First-principles data

Formula	Space group	Case	Method	Result	observed
K3SbS4	R3c	-	PET-OMAD-S+D3(BJ) (machine-learned potential)	shear modulus (VRH average) 9.99 GPa; Hill-averaged Young's modulus 26.04 GPa; highest zone-center phonon frequency of the computed cell 373.9 cm^-1; Hill-averaged Poisson ratio 0.303; speed of sound (longitudinal, polycrystalline) 3.480 km s⁻¹; aggregate shear-wave velocity VS 1.850 km s⁻¹	-
NaBr	P63/mmc	started as wurtzite	revPBE	shear modulus (VRH average) 3.95 GPa; Hill-averaged Young's modulus 10.84 GPa; E − E(CsCl-type) -118.3 meV/atom; Hill-averaged Poisson ratio 0.372	NaBr (Fm-3m): Young's modulus = 30 GPa (polycrystal, 298 K), Poisson's ratio = 0.27 (single crystal, 300 K, isotropic average of handbook single-crystal elastic constants); NaBr (cubic, Fm-3m): shear modulus = 11 GPa (293 K, polycrystal average from single-crystal data)
Li2ZrSeO6	R3	-	PET-OMat-S+D3(BJ) (machine-learned potential)	shear modulus (VRH average) 89.25 GPa; Hill-averaged Young's modulus 220.9 GPa; elastic tensor component C11 252.8 GPa; elastic tensor component C12 59.50 GPa; elastic tensor component C13 98.56 GPa; elastic tensor component C33 247.8 GPa	-
NiAg2Cu4	I4mm	-	PET-OMat-S (machine-learned potential)	shear modulus (VRH average) 30.00 GPa; Hill-averaged Young's modulus 83.38 GPa; elastic tensor component C11 152.7 GPa; elastic tensor component C12 102.1 GPa; elastic tensor component C13 123.3 GPa; elastic tensor component C33 131.3 GPa	-